First-principles data

We ran r²SCAN+rVV10 on Mn₂P₂S₃Se₃ (#146) (-0.5% (0001) biaxial strain) and found that its magnetic moment is 0.00 μB per atom.
We ran GFN1-xTB (tight binding) on AlAs₃GaIn (#156) (remark: without LO-TO splitting) and found that its highest zone-center phonon is 326 cm⁻¹.
We ran SevenNet-0 (machine-learned potential) on CsCl-type CdSc and found that its bulk modulus is 64 GPa.
When Mn₂SSe (#21) (applied [001]–[100] shear of +3.38%) is calculated with PBEsol, the magnetic moment is 0.00 μB per atom.
When a freestanding sheet of Br₆FeRu (+1.6% in-plane biaxial strain) is calculated with PBEsol (remark: doubtful), the density of states within about 0.2 eV of the Fermi level is 1.208 states/eV per atom, the spin polarisation near the Fermi level is 25.12 %, the largest spin moment on one atom is 3.573 μB, the energy relative to the unstrained cell is 1.582 meV/atom and the mean in-plane stress, positive in tension is 0.455 N/m.
When C₅GeSi₅Sn (#146) (+1% (0001) biaxial strain) is calculated with PBEsol, the volume is 13.1 Å³ per atom.
When GeN₈Si₅ (#82) (+2% equibiaxial strain in (110), other strain components zero) is calculated with PBEsol (remark: doubtful), the hole mass (harmonic mean over directions) is 1.352 m_e.
When GeNiP₂Se₆ (#5) (lattice fixed to that of NiP₂SnSe₆) is calculated with rev-vdW-DF2, the mean distance to the nearest neighbour is 2.338 Å and the mean distance from the Ge site to its 6 nearest neighbours is 2.874 Å.
When Hf2SSe2Te (P3m1) (at 0.5 GPa) is calculated with PBE+D3(BJ), the change in volume is -1.419 %.
We ran r²SCAN+rVV10 on CPbSnTa (#160) and found that its formation energy is 0.29 eV per atom.
When CaMn₄Si₄Zr (#12) is calculated with PET-OMat-S (machine-learned potential) (remark: without LO-TO splitting), the highest zone-center phonon is 429 cm⁻¹.
When TiCrCo4 (F-43m) is calculated with PW91, the density of states within about 0.2 eV of the Fermi level is 1.343 states/eV per atom, the spin polarisation near the Fermi level is -24.95 % and the largest spin moment on one atom is 2.797 μB.
We ran vdW-DF2 on IrRu₃ (#25) and found that its volume is 15.1 Å³ per atom.
When NaCrP2S7 (C2) (+1.2% biaxial strain in the (001) plane) is calculated with PBE (remark: doubtful), the theoretical band gap is 1.23 eV.
When quadruple perovskite BiMn₇O₁₂ (#8) is calculated with PBE+U, the volume is 10.9 Å³ per atom.
When AgCu3O2 (Cmce) (+1% uniaxial strain along [100]) is calculated with PBEsol, the energy relative to the unstrained cell is 0.112 meV/atom and the uniaxial stress, positive in tension is 0.295 GPa.
We ran PBE on δ-MoN (#186) (-0.75% (0001) biaxial strain) and found that its strain normal to the (0001) plane is 0.439 %.
When GaBAsSb (R3m) (at 5 GPa) is calculated with LDA, the lattice constant a is 3.218 Å, the lattice constant c is 23.99 Å, the density is 6.422 g/cm³, the mean distance to the nearest neighbour is 2.196 Å, the shortest distance from As to its first shell of neighbours is 1.969 Å and the longest distance from As to its first shell of neighbours is 1.969 Å.
When cubic AlCs₃F₆ (#225) (ε_[111] = +1%, uniaxial) is calculated with r²SCAN, the volume is 19.9 Å³ per atom. Experimentally, unstrained AlCs3F6 (Fm-3m) has a volume of 20.26 Å³/atom (diffraction).
We ran PBEsol+D3(BJ) on Ga₂SeTe (#164) (+3.6% equibiaxial strain in (0001), other strain components zero) and found that its theoretical band gap is 0.00 eV. Measurements on GaTe0.5Se0.5 (alloy, monoclinic, C2/m) find a band gap of 1.8 eV (nanostructure, photoluminescence).
When CuSe₂ (#58) (-0.8% (001) biaxial strain) is calculated with PET-MAD-S 1.6 (machine-learned potential), the energy relative to the unstrained cell is 0.948 meV/atom and the mean in-plane stress, positive in tension is -0.983 GPa.
When CoMn₂Nb₃Si₃ (#38) is calculated with PBE, the largest spin moment on one atom is 1.430 μB.
We ran PBE on L12 Co₃Ta (#221) and found that its volume is 12.1 Å³ per atom. When it is measured, the volume is 12.36 Å³/atom (diffraction).
When CuRb₅Se₃ (#189) (+1% (11-20) biaxial strain) is calculated with PET-OMat-S (machine-learned potential) (remark: without LO-TO splitting), the highest zone-center phonon is 160 cm⁻¹.